Task: estimate the r2SCAN+rVV10 result for pyrochlore Lu2Hf2O7.
Answer: mean electron mass 0.54 electron masses

In the lab, LiCl (Fm-3m) shows a volume of 17.00 Å³/atom (diffraction).
Task: estimate the SevenNet-l3i5 (machine-learned potential) result for rock salt LiCl (space group Fm-3m, No. 225).
Answer: volume 17 Å³ per atom

When unstrained ZrB2 (P6/mmm) is measured, the volume is 10.18 Å³/atom (diffraction).
Q: What does AM05 give for AlB2-type ZrB2 (space group P6/mmm) (-2.4% biaxial strain in the (0001) plane)?
A: The volume is 10 Å³ per atom.

Q: What does MACE-MPA-0 (machine-learned potential) give for Rb8SnGeS8 (space group F-43m, No. 216) (+1% strain applied along the [001] axis)?
A: The energy relative to the unstrained cell is 0.182 meV/atom and the uniaxial stress, positive in tension is 0.163 GPa.